DFT results

YWO₄ [C2] was studied in r2SCAN+U and HSE06, where its elastic constant (C11) equals 296 GPa, its elastic constant (C12) equals 100 GPa, its elastic constant (C13) equals 136 GPa, its elastic constant (C22) equals 240 GPa, its elastic constant (C23) equals 103 GPa and its elastic constant (C33) equals 277 GPa.
Ag2ZnSiSe4 [I-4] was studied in DFT (r2SCAN), where its elastic constant (C11) equals 77.4 GPa, its elastic constant (C12) equals 50.8 GPa, its elastic constant (C13) equals 50.4 GPa, its elastic constant (C33) equals 66.2 GPa, its elastic constant (C44) equals 17.4 GPa and its elastic constant (C66) equals 24.8 GPa.
Within DFT (r2SCAN), Cu₆TaVSe₈ [P4̄m2] is found to have an elastic constant (C11) of 69.6 GPa, an elastic constant (C12) of 28.8 GPa, an elastic constant (C13) of 18.3 GPa, an elastic constant (C33) of 80.2 GPa, an elastic constant (C44) of 20.2 GPa and an elastic constant (C66) of 30.8 GPa.
Within r2SCAN+rVV10 and r2SCAN, BiGaTe [Pm] is found to have an elastic constant (C44) of 7.3 GPa, an elastic constant (C55) of 4.7 GPa, an elastic constant (C66) of 20.9 GPa, an elastic constant (C15) of 1.9 GPa, an elastic constant (C25) of -2.7 GPa and an elastic constant (C35) of -0.5 GPa.
Within r2SCAN+rVV10 and r2SCAN, AlBS₃ [Cmc2₁] is found to have an elastic constant (C44) of 8.0 GPa, an elastic constant (C55) of 68.1 GPa and an elastic constant (C66) of 16.4 GPa.
chalcopyrite BeSiN₂ was studied in DFT (r2SCAN), where its elastic constant (C11) equals 389 GPa, its elastic constant (C12) equals 150 GPa, its elastic constant (C13) equals 162 GPa, its elastic constant (C33) equals 427 GPa, its elastic constant (C44) equals 256 GPa and its elastic constant (C66) equals 243 GPa.
Within DFT (r2SCAN), Bi₄V₂O₁₁ [Cm] is found to have an elastic constant (C11) of 94.9 GPa, an elastic constant (C12) of 43.6 GPa, an elastic constant (C13) of 27.2 GPa, an elastic constant (C22) of 83.4 GPa, an elastic constant (C23) of 37.3 GPa and an elastic constant (C33) of 93.0 GPa.
CaMo₂O₇ [P2₁] was studied in DFT (r2SCAN), where its elastic constant (C11) equals 63.2 GPa, its elastic constant (C12) equals 12.2 GPa, its elastic constant (C13) equals 12.1 GPa, its elastic constant (C22) equals 52.1 GPa, its elastic constant (C23) equals -5.1 GPa and its elastic constant (C33) equals 60.3 GPa.
Ba2CuGe2O7 [P-421m] was studied in r2SCAN and HSE06, where its elastic constant (C11) equals 142 GPa, its elastic constant (C12) equals 71.4 GPa, its elastic constant (C13) equals 55.8 GPa, its elastic constant (C33) equals 108 GPa, its elastic constant (C44) equals 30.5 GPa and its elastic constant (C66) equals 45.9 GPa. In the lab, it shows a C66 of 33.56 GPa (single crystal, 1.4 K, ultrasonic pulse-echo).
Within r2SCAN+U and HSE06, SrNi₂V₂O₈ [I4₁cd] is found to have an elastic constant (C11) of 175 GPa, an elastic constant (C12) of 72.2 GPa, an elastic constant (C13) of 64.5 GPa, an elastic constant (C33) of 150 GPa, an elastic constant (C44) of 55.0 GPa and an elastic constant (C66) of 49.6 GPa.
Ba₂VOF₆ [Cc] was studied in r2SCAN+U and HSE06, where its elastic constant (C46) equals 1.3 GPa.
Within DFT (r2SCAN), SbO2F [Cc] is found to have an elastic constant (C11) of 152 GPa, an elastic constant (C12) of -10.4 GPa, an elastic constant (C13) of 68.0 GPa, an elastic constant (C22) of 135 GPa, an elastic constant (C23) of 63.2 GPa and an elastic constant (C33) of 199 GPa.
Within r2SCAN+rVV10 and r2SCAN, Sr₉As₄S₁₅ [R3m] is found to have an elastic constant (C11) of 74.5 GPa, an elastic constant (C12) of 27.1 GPa, an elastic constant (C13) of 26.9 GPa, an elastic constant (C33) of 69.3 GPa, an elastic constant (C44) of 23.9 GPa and an elastic constant (C14) of -5.7 GPa.
Within r2SCAN+rVV10 and r2SCAN, BiAsTeSe2 [R3m] is found to have an elastic constant (C11) of 94.3 GPa, an elastic constant (C12) of 23.7 GPa, an elastic constant (C13) of 20.0 GPa, an elastic constant (C33) of 35.7 GPa, an elastic constant (C44) of 18.1 GPa and an elastic constant (C14) of -9.6 GPa.
Within r2SCAN+U and HSE06, tetragonal Ba₂CoSi₂O₇ is found to have an elastic constant (C11) of 145 GPa, an elastic constant (C12) of 76.6 GPa, an elastic constant (C13) of 65.2 GPa, an elastic constant (C33) of 135 GPa, an elastic constant (C44) of 42.6 GPa and an elastic constant (C66) of 45.1 GPa.
Within r2SCAN+U and HSE06, Li2FeSiO4 [Pmn21] is found to have an elastic constant (C11) of 245 GPa, an elastic constant (C12) of 75.7 GPa, an elastic constant (C13) of 73.4 GPa, an elastic constant (C22) of 142 GPa, an elastic constant (C23) of 47.5 GPa and an elastic constant (C33) of 147 GPa.
SrCa₃Si₂ [Pmc2₁] was studied in DFT (r2SCAN), where its elastic constant (C44) equals 22.6 GPa, its elastic constant (C55) equals 32.4 GPa and its elastic constant (C66) equals 23.4 GPa.
Within DFT (r2SCAN), pseudocubic Si3P4 [P-43m] is found to have an elastic constant (C11) of 137 GPa, an elastic constant (C12) of 49.0 GPa and an elastic constant (C44) of 77.0 GPa.
Zn₃Se₂S [Cc] was studied in DFT (r2SCAN), where its elastic constant (C44) equals 27.8 GPa, its elastic constant (C55) equals 27.7 GPa, its elastic constant (C66) equals 35.9 GPa, its elastic constant (C15) equals 11.6 GPa, its elastic constant (C25) equals -11.5 GPa and its elastic constant (C35) equals -0.1 GPa.
Within r2SCAN+U and HSE06, InAlCrF6 [C2] is found to have an elastic constant (C44) of 10.9 GPa, an elastic constant (C55) of 9.8 GPa, an elastic constant (C66) of 13.7 GPa, an elastic constant (C15) of 2.6 GPa, an elastic constant (C25) of -4.4 GPa and an elastic constant (C35) of -1.6 GPa.
Within DFT (r2SCAN), Bi14Mo5O36 [C2] is found to have an elastic constant (C46) of 2.6 GPa.
Within r2SCAN+rVV10 and r2SCAN, BaAg₂HfS₄ [I222] is found to have an elastic constant (C44) of 11.7 GPa, an elastic constant (C55) of 8.9 GPa and an elastic constant (C66) of 18.8 GPa.
Within DFT (r2SCAN), YSnF7 [P21] is found to have an elastic constant (C11) of 65.2 GPa, an elastic constant (C12) of 26.0 GPa, an elastic constant (C13) of 21.9 GPa, an elastic constant (C22) of 44.8 GPa, an elastic constant (C23) of 14.0 GPa and an elastic constant (C33) of 142 GPa.
α-CuAlCl₄ was studied in DFT (r2SCAN), where its elastic constant (C11) equals 20.9 GPa, its elastic constant (C12) equals 6.5 GPa, its elastic constant (C13) equals 14.8 GPa, its elastic constant (C33) equals 29.8 GPa, its elastic constant (C44) equals 12.9 GPa and its elastic constant (C66) equals 5.8 GPa.
ZnCr₂O₇ [P2₁] was studied in DFT (r2SCAN), where its elastic constant (C44) equals 11.6 GPa, its elastic constant (C55) equals 13.4 GPa, its elastic constant (C66) equals 5.4 GPa, its elastic constant (C15) equals -7.3 GPa, its elastic constant (C25) equals -0.1 GPa and its elastic constant (C35) equals 0.0 GPa.
Within r2SCAN+rVV10 and r2SCAN, plumboselite (Pb₃O₂(SeO₃)) is found to have an elastic constant (C44) of 15.5 GPa, an elastic constant (C55) of 17.8 GPa and an elastic constant (C66) of 25.1 GPa.
In₇AlAs₈ [F4̄3m] was studied in r2SCAN+rVV10 and r2SCAN, where its elastic constant (C11) equals 88.1 GPa, its elastic constant (C12) equals 49.3 GPa and its elastic constant (C44) equals 40.3 GPa.
defect chalcopyrite HgGa₂Se₄ [I4̄] was studied in r2SCAN+rVV10 and r2SCAN, where its elastic constant (C16) equals 0.9 GPa.
Ca₂MgSb₂ [Cmc2₁] was studied in r2SCAN+rVV10 and r2SCAN, where its elastic constant (C11) equals 96.2 GPa, its elastic constant (C12) equals 32.3 GPa, its elastic constant (C13) equals 27.3 GPa, its elastic constant (C22) equals 71.6 GPa, its elastic constant (C23) equals 23.3 GPa and its elastic constant (C33) equals 32.2 GPa.
Within r2SCAN+rVV10 and r2SCAN, Cu₃NbTe₂Se₂ [Cmm2] is found to have an elastic constant (C11) of 88.5 GPa, an elastic constant (C12) of 24.4 GPa, an elastic constant (C13) of 21.4 GPa, an elastic constant (C22) of 68.8 GPa, an elastic constant (C23) of 19.6 GPa and an elastic constant (C33) of 78.0 GPa.
Within DFT (r2SCAN), Na₃Y(CO₃)₃ [Ama2] is found to have an elastic constant (C11) of 155 GPa, an elastic constant (C12) of 39.2 GPa, an elastic constant (C13) of 51.8 GPa, an elastic constant (C22) of 142 GPa, an elastic constant (C23) of 48.1 GPa and an elastic constant (C33) of 83.2 GPa.
Within DFT (r2SCAN), tetragonal Na₃SbS₄ is found to have an elastic constant (C11) of 46.7 GPa, an elastic constant (C12) of 8.1 GPa, an elastic constant (C13) of 16.6 GPa, an elastic constant (C33) of 33.4 GPa, an elastic constant (C44) of 4.7 GPa and an elastic constant (C66) of 11.7 GPa.